| crystal | symmetry | system | method | remark | result | experiment |
|---|---|---|---|---|---|---|
| tetragonal Cr4Ru | I4/m | - | HSE06 hybrid DFT | - | density of states within about 0.2 eV of the Fermi level 0.725 states/eV per atom | - |
| hexagonal Hf2TiS3 | P-62c | - | rev-vdW-DF2 | doubtful: it includes the strain energy of another functional's geometry | energy of formation -1.74 eV/atom | - |
| HfTi3CN3 | Pm-3m | - | PBEsol+DMFT | - | largest lasting moment of a d shell in the paramagnet 0.082 μB; largest instantaneous moment of a d shell 1.455 μB; mass enhancement of the quasiparticles 1.142 | - |
| tetragonal ZrPdAg | I4mm | - | PBEsol+DMFT | - | largest lasting moment of a d shell in the paramagnet 0.016 μB; largest instantaneous moment of a d shell 0.776 μB; mass enhancement of the quasiparticles 1.005 | - |
| monoclinic Mg4ClF7 | Pm | - | r2SCAN meta-GGA | without LO-TO splitting | top optical phonon 537 cm-1 | - |
| tetragonal Sc3CoIn2 | P4/mmm | - | DFT-LDA | - | energy of formation -0.51 eV/atom | - |
| tetragonal SrAgSn3 | I4mm | - | DFT (PBEsol) | - | volume 27.4 Å³/atom | - |
| cubic ScAuZnAl | F-43m | - | HSE06 hybrid DFT | - | energy of formation -0.57 eV/atom | - |
| orthorhombic V5Pt | Cmmm | - | PET-OMat-S (machine-learned potential) | - | energy of formation -0.26 eV/atom | - |
| orthorhombic MgZnGeO4 | Imma | - | r²SCAN+D3(BJ) | - | hole mass (harmonic mean over directions) 0.944 m_e | - |
| tetragonal Ti6Ga2N | I4/mmm | - | DFT (PBEsol) | - | bulk modulus 149 GPa | - |
| tetragonal CaMgGe | P4/nmm | - | PET-OMat-S (machine-learned potential) | - | volume 24.0 Å³/atom | - |
| Cu2CaSiS3Se | Cm | - | WC | doubtful: it includes the strain energy of another functional's geometry | energy of formation -0.84 eV/atom | - |
| hexagonal Fe3N | P6322 | - | v2-sregTM | - | density of states within about 0.2 eV of the Fermi level 0.691 states/eV per atom; spin polarisation near the Fermi level -46.54 %; largest spin moment on one atom 2.194 μB | ordered moment = 2 μB (powder, for Fe, SQUID magnetometry) |
| tetragonal Sc4GaN5 | I4/m | - | r2SCAN meta-GGA | doubtful | mean electron mass 0.37 m_e | - |
| NiAs-type BaO | - | -1.2% uniaxial strain along [1-100] | r2SCAN meta-GGA | - | lowest optical phonon at the zone centre (negative if imaginary) 79.66 cm⁻¹; mean electronic relative permittivity 4.186; long-wavelength refractive index (mean over directions) 2.046 | unstrained BaO (Fm-3m): electronic permittivity = 3.9 (square of refractive index), refractive index = 1.98 (at 589.3 nm, 293 K) |
| MgZnIn | F-43m | - | r2SCAN meta-GGA | - | energy of formation -0.10 eV/atom | - |
| monoclinic Rb2MoO2S2 | C2/c | - | SevenNet-l3i5 (machine-learned potential) | - | volume 28.0 Å³/atom | - |
| 1T-Gd2CCl2 | - | - | SevenNet-l3i5+D3(BJ) (machine-learned potential) | - | volume 22.1 Å³/atom | volume = 23.20 Å³/atom (diffraction) |
| A15 Ta3Pt | - | - | MS2 | - | energy of formation -0.43 eV/atom | - |
| monoclinic YTl2BiSe2S2 | P2/m | - | DFT (PBEsol) | - | energy of formation -0.93 eV/atom | - |
| orthorhombic ZrHf3C4 | Pmmm | on the lattice of ZrNb3C4 | r2SCAN meta-GGA | - | electron-phonon coupling constant λ 0.158; electrons' mean free path at 300 K 31.24 nm | - |
| orthorhombic BaNiO2 | Cmcm | - | DFT-LDA | - | calculated smallest direct gap 0.212 eV | - |
| orthorhombic MnFe2 | Cmcm | -1.2% biaxial strain in the (100) plane | r2SCAN meta-GGA | without LO-TO splitting | top optical phonon 332 cm-1 | - |